Formula  Space group  Case  measured  Method  Remark  Result
Mg2SnZnO4  P2/m  at 8 GPa  -  M06-SX  -  calculated VBM–CBM gap 1.12 eV
Mn2AlB2 MAB phase  Cmmm  +2.4% biaxial strain in the (001) plane  -  DFT-LDA  -  net magnetic moment μ 0.15 Bohr magnetons per atom
Cd3MgSe2Te2  Cmmm  -  -  BEEF-vdW  -  mean atomic volume 26.6 A^3/atom
V2LaO6  C2/m  +3% biaxial strain parallel to (010)  -  PBEsol+U  -  net magnetic moment μ 0.11 Bohr magnetons per atom
AlAgFBr3  P1  -  -  PET-MAD-S 1.6 (machine-learned potential)  -  softest optical mode frequency at q = 0 (negative if unstable) 33.58 cm⁻¹
MnBiCu2Se4  I-42m  constrained to the Cu2InMnSe4 lattice  -  AM05  -  calculated VBM–CBM gap 0.00 eV
Ni3FeY4  I4/mmm  -  -  DFT (PBEsol)  -  mean atomic volume 18.3 A^3/atom
Au2Rb2Cs2PAs  Pm  constrained to the Cs2Rb2Ag2PAs lattice  -  OFR2  -  calculated VBM–CBM gap 0.96 eV
BaMgSi  P63/mmc  -  -  DFT (PBEsol)  without LO-TO splitting  highest Γ-point phonon frequency 301 cm⁻¹
Hf4Pt4InGaSb2  I-4  -  -  PET-OMat-S (machine-learned potential)  without LO-TO splitting  highest Γ-point phonon frequency 190 cm⁻¹
B2 burnt lime  -  -  CaO (Fm-3m): volume = 13.91 Å³/atom (diffraction)  DFT (r2SCAN)  -  mean atomic volume 12.3 A^3/atom
Co2Cu2Al3  I4mm  -  -  PET-OMat-S (machine-learned potential)  -  C44 112.6 GPa; ν (Hill average) 0.322; polycrystalline P-wave velocity 5.937 km s⁻¹; polycrystalline shear wave velocity 3.040 km s⁻¹; Debye temperature Θ_D from the average sound velocity 440.1 K
Pt3ZrGe2Si2  Pm  -  -  MACE-MPA-0 (machine-learned potential)  without LO-TO splitting  highest Γ-point phonon frequency 339 cm⁻¹
Al6Ag2CoRu  P3m1  -  -  DFT (r2SCAN)  -  C33 251.2 GPa; C44 68.29 GPa; ν (Hill average) 0.265; polycrystalline P-wave velocity 6.278 km s⁻¹; polycrystalline shear wave velocity 3.551 km s⁻¹; Debye temperature Θ_D from the average sound velocity 468.3 K
InNiPd2  P4/mmm  -  -  DFT (PBEsol)  -  N(E) within ~0.2 eV of E_F 0.937 states/eV per atom; average Fermi velocity 2.778 10⁵ m/s; spin polarisation near the Fermi level -42.88 %; isotropic shear modulus μ (Hill approximation) 57.57 GPa; Hill Young's modulus E_H 155.4 GPa; C11 217.7 GPa
OsO2F4  P61  -  -  HSE06+D3(BJ)  -  calculated VBM–CBM gap 3.85 eV